M05 predicts that trigonal BaGaSb (space group P3m1, #156) has a calculated VBM–CBM gap of 0.98 eV. LDA gives cubic TaFe4Zn (space group F-43m, #216) a density of states within about 0.4 eV of the Fermi energy of 0.932 states/eV per atom, a spin polarisation in the vicinity of the Fermi level of -14.67 %, a VRH shear modulus G of 105.7 GPa, a modulus of elasticity (Hill average) of 276.4 GPa, an elastic stiffness constant C11 of 367.4 GPa and an elastic stiffness constant C12 of 176.6 GPa. r²SCAN gives rhombohedral NaLiTa2O6 (space group R3, #146) (2/2 SL) a formation enthalpy of -2.90 eV per atom. r²SCAN predicts that orthorhombic Sn6TeSe (space group Pmmm, #47) (1/1 SL) has a V/N of 28.8 Å³/atom. PET-OMat-S (machine-learned potential) gives cubic UPt4Sn (space group F-43m, #216) a formation enthalpy of -0.54 eV per atom. GGA-PBEsol predicts that CsCl-type RhIn has a V/N of 16.3 Å³/atom. Experiment gives it a volume of 16.32 Å³/atom (diffraction). RPA@r²SCAN gives TiCdMg2 (space group P4/mmm) (remark: doubtful: it includes the strain energy of another functional's geometry) a formation enthalpy of 0.03 eV per atom. PET-OMat-S (machine-learned potential) predicts that hexagonal Cr3Sn (space group P63/mmc, #194) has a V/N of 14.2 Å³/atom. GGA-PBEsol gives monoclinic AgInSeS (space group Pm, #6) (1/1 SL) a V/N of 25.7 Å³/atom. GGA-PBEsol predicts that orthorhombic V2FeRu (space group Pmma, #51) (4/4 SL) has a mass per unit volume of 8.707 g cm⁻³, an avg. NN distance r_NN of 2.460 angstrom, a lattice parameter a of 4.129 angstrom, a b of 2.911 angstrom, a c-axis lattice parameter of 16.42 angstrom and a mean separation ⟨d⟩ between ruthenium and its 8 closest neighbors of 2.566 angstrom. GGA-PBEsol predicts that trigonal Na2SrS2 (space group P-3m1, #164) has a hole effective mass m_h* harmonically averaged over directions of 1.609 m_e and a highest zone-center phonon frequency of the computed cell of 229.5 cm⁻¹. HSEsol gives BaAg2ZnSi (space group Imm2) a calculated VBM–CBM gap of 0.00 eV. PET-MAD-S 1.6 (machine-learned potential) gives C15 TaV2 a bulk elastic modulus of 171 GPa. When it is measured, the bulk modulus is 194 GPa (resonant ultrasound spectroscopy). r²SCAN predicts that tetragonal TiGeO4 (space group I41/amd, #141) has a V/N of 10.5 Å³/atom. SCAN gives monoclinic CuAl4 (space group C2/m, #12) (remark: doubtful: it includes the strain energy of another functional's geometry) a formation enthalpy of -0.07 eV per atom. PET-OMat-S (machine-learned potential) predicts that tetragonal TaNbCo6 (space group P4/mmm, #123) (1/1 SL) has a formation enthalpy of -0.20 eV per atom. PET-OMat-S (machine-learned potential) gives rhombohedral Hf4Ga2BC (space group R3m, #160) (2/2 SL) a formation enthalpy of -0.60 eV per atom. WC gives hexagonal Ag2CuNiIn4 (space group P-6m2, #187) (2/2 SL) a formation enthalpy of 0.13 eV per atom. r²SCAN predicts that hexagonal Nb2Ir2SiGe (space group P-6m2, #187) has a formation enthalpy of -0.68 eV per atom. HLE17 predicts that tetragonal MgZrCo2Ni2 (space group P-4m2, #115) (2/2 SL) has a calculated VBM–CBM gap of 0.00 eV. GGA-PBEsol gives CsGdS2 (space group R-3m) a net spin moment of 1.75 Bohr magnetons per atom. r²SCAN gives hexagonal Ti4SnSb (space group P-6m2, #187) (1/1 SL) a formation enthalpy of -0.40 eV per atom. SevenNet-0 (machine-learned potential) gives monoclinic Zr2NbVC2N2 (space group P2/m, #10) (2/2 SL) a V/N of 11.4 Å³/atom. PBEsol+DMFT predicts that WVS4 (space group Cmm2) has a largest persistent d-electron local moment in the paramagnet of 0.279 Bohr magnetons, a largest instantaneous d-shell magnetic moment of 1.798 Bohr magnetons and a quasiparticle mass enhancement 1/Z of 1.204.